Computed values

- PtIn2 in Fm-3m: r2SCAN meta-GGA formation energy -0.61 eV/atom
- A15 niobium-three-tin: DFT (PBEsol) formation energy -0.22 eV/atom; vs lab value: NbSn0.3333 (alloy, Pm-3n): formation enthalpy = -21.59 kJ/mol, or -0.1678 eV/atom (298 K, Knudsen effusion mass spectrometry at high temperature)
- TiNbCN in R3m: DFT-LDA formation energy -1.34 eV/atom
- rhombohedral NaNCO in R3m: DFT (PBE) formation energy -0.95 eV/atom; vs lab value: formation enthalpy = -405 kJ/mol (298.15 K, critically evaluated thermochemical data)
- cubic LiMgPdSn in F-43m: DFT-LDA formation energy -0.64 eV/atom
- rhombohedral WRuN in R3m: DFT (PBEsol) formation energy 0.00 eV/atom
- Heusler ZrPd2Al in Fm-3m: DFT (PBEsol) formation energy -0.82 eV/atom
- AuCu3-type ScIn3 in Pm-3m: DFT (PBE) formation energy -0.31 eV/atom
- rhombohedral magnesium germanium diphosphide in R-3m: SevenNet-0 (machine-learned potential) formation energy -0.25 eV/atom
- trigonal Pb2CdTe3 in P-3m1: PET-OMAD-S (machine-learned potential) formation energy -0.33 eV/atom
- trigonal TaMoC2 in P-3m1: SevenNet-0 (machine-learned potential) formation energy -0.17 eV/atom
- trigonal InAl2As3 in P3m1: DFT (PBEsol) formation energy -0.33 eV/atom